First-principles data

| Crystal | Space group | Case | measured | Functional | Calculated minimum vertical band gap [eV] |
|---|---|---|---|---|---|
| gallium aluminum nitride GaAl2N3 | I4/mmm | pressure: 5 GPa | GaAl2N3 (alloy, P63mc): band gap 4.87 eV (film, optical transmittance and reflectance) | r2SCANh | 5.261 |